Simulation summary

Crystal  Symmetry  Method  Remark  Formation energy [eV/atom]  experimental value
hexagonal ordered Sn0.5Ge0.5  P63mc, hexagonal  DFT (PBEsol)  -  0.0  -
eta-AuSn4  Ccce, orthorhombic  DFT (PBE)  -  -0.1  AuSn4 (Aea2): formation enthalpy -39.5 kJ/mol (by solution calorimetry)
WMoSb2  P-6m2  AM05  doubtful: it includes the strain energy of another functional's geometry  0.5  -
orthorhombic ordered Hf0.5Ti0.5VO4  Cmm2, orthorhombic  DFT (PBE)  -  -2.7  -
rhombohedral ClCuLaN  R3m, rhombohedral  DFT (PBE)  -  -1.1  -
orthorhombic Al2In2NSb3  Cmm2, orthorhombic  rev-vdW-DF2  -  -0.1  -
orthorhombic NiSiTi  Pnma, orthorhombic  RPBE  doubtful: it includes the strain energy of another functional's geometry  -0.8  -
orthorhombic ordered Mo0.5W0.5Si2  Cmmm, orthorhombic  SCAN  doubtful: it includes the strain energy of another functional's geometry  -0.4  -